First-principles data

Within DFT-PBEsol, MoCu3 (space group P-6m2) is found to have a density of electronic states g(E) within roughly 0.2 eV on either side of the Fermi level of 0.639 states/eV per atom and a ⟨vF⟩ of 5.200 10⁵ m/s. Within DFT-PBE, Ba6SnPbO2 (space group Fm-3m) (remark: doubtful) is found to have an average nearest-neighbor distance of 2.999 Å and an a-axis lattice constant of 11.08 Å. Within DFT-PBEsol, AlB6N4As3 (space group Cm, no. 8) is found to have a density ρ of 4.715 g/cm^3, an average nearest-neighbor distance of 1.741 Å, an a-axis lattice constant of 9.176 Å, a lattice parameter b of 2.647 Å, a cell parameter along the c axis of 10.88 Å and a β (conventional cell) of 96.87 deg. A sheet of GeSb2Te4 (+2% biaxial strain in its plane) was studied in CHGNet 0.3.0 (machine-learned potential), where its energy relative to the unstrained structure equals 1.780 meV per atom and its average in-plane stress (tensile positive) equals 0.550 N/m. VMn (space group Pm-3m, no. 221) (sheared by +5.4% between the [001] and [110] axes) was studied in AM05, where its ⟨vF⟩ equals 4.918 10⁵ m/s. GaInY2As4 (space group P4/mmm) was studied in DFT-r2SCAN, where its cell volume per atom equals 24 Å³/atom. SrSc2ZrO6 (space group R32, no. 155) was studied in DFT-r2SCAN, where its theoretical band gap equals 3.7 eV. Within SevenNet-l3i5 (machine-learned potential), W2MoGeSi5 (space group Cm, no. 8) is found to have a lowest optical-branch frequency at the BZ center (negative for an imaginary mode) of 93.30 cm⁻¹. Pt4GeSi (space group P-6m2, no. 187) (under an applied pressure of 2.5 GPa) was studied in AM05, where its density of electronic states g(E) within roughly 0.2 eV on either side of the Fermi level equals 0.482 states/eV per atom. Nb3AlN4 (space group Pm-3m, no. 221) was studied in revPBE, where its density of electronic states g(E) within roughly 0.2 eV on either side of the Fermi level equals 0.536 states/eV per atom. AgNiPCl (space group R3m) was studied in DFT-PBEsol, where its ΔHf equals -0.2 eV/atom. Within PET-OMat-S (machine-learned potential), WMoCo6 (space group P-6m2, no. 187) (under an applied pressure of 5 GPa) is found to have a cell volume per atom of 11 Å³/atom. Within DFT-r2SCAN, TaSbCl (space group P3m1) (at 8 GPa) is found to have a density of electronic states g(E) within roughly 0.2 eV on either side of the Fermi level of 0.407 states/eV per atom and a ⟨vF⟩ of 5.832 10⁵ m/s. Within PET-MAD-S 1.6 (machine-learned potential), SrHfBi2Sb4 (space group P4/mmm) (+2% biaxial strain in the (001) plane) is found to have a cell volume per atom of 29 Å³/atom. In the lab, WO2 (P21/c) shows a formation enthalpy of -570 kJ/mol (298 K). Within DFT-PBEsol, rutile WO2 (space group P42/mnm, no. 136) is found to have a ΔHf of -1.9 eV/atom. Within DFT-PBE, La3NbO7 (space group Cmcm, no. 63) is found to have a longest La bond length in the first coordination shell of 2.764 Å. Within DFT-PBEsol, NiPd2Zn (space group P4/mmm) (on the lattice of NiCu2Zn) is found to have a density of electronic states g(E) within roughly 0.2 eV on either side of the Fermi level of 0.902 states/eV per atom, a ⟨vF⟩ of 3.368 10⁵ m/s, a spin polarisation of the electronic states near the Fermi level of -12.64 % and a maximum atom-resolved spin moment of 0.400 μB. Within DFT-PBEsol, YTiGe (space group P4/nmm, no. 129) is found to have a density of electronic states g(E) within roughly 0.2 eV on either side of the Fermi level of 1.062 states/eV per atom. As measured, AlN (P63mc) has a volume of 10.43 Å³/atom (diffraction). Within MEAM (force field), wurtzite AlN is found to have a cell volume per atom of 10 Å³/atom. Within DFT-PBEsol, In2AlP2As (space group Cm, no. 8) (under uniaxial strain of +2% in the [010] direction) is found to have a lowest optical-branch frequency at the BZ center (negative for an imaginary mode) of 60.30 cm⁻¹. Measurements on GaP (F-43m) find a Knoop hardness of 8.34 GPa, a longitudinal speed of sound of 6.33 km/s, a transverse speed of sound of 3.75 km/s and a Debye temperature of 446 K (sphalerite). Within DFT-PBE, zinc-blende GaP (space group F-43m) is found to have a Vickers hardness (empirical model) of 7.411 GPa, a longitudinal sound speed in the polycrystalline material of 6.066 km/s, a polycrystalline shear wave velocity of 3.536 km/s and a Debye temperature from elastic constants of 421.3 K. Experiment gives unstrained Re3B (Cmcm) a band gap of 0 eV (a metal, no gap). Re3B (space group Cmcm, no. 63) (under uniaxial strain of -2.4% in the [100] direction) was studied in DFT-PBE, where its theoretical band gap equals 0.0 eV. BeZn3Te4 (space group Cc, no. 9) was studied in MACE-MPA-0 (machine-learned potential), where its cell volume per atom equals 28 Å³/atom. Within PBE+D3(BJ), Mo2S3Se (space group P3m1, no. 156) is found to have a GH of 44.84 GPa, a Young's modulus E in the Hill approximation of 108.1 GPa, a C11 of 220.0 GPa, a C12 of 51.17 GPa and a C13 of 11.70 GPa.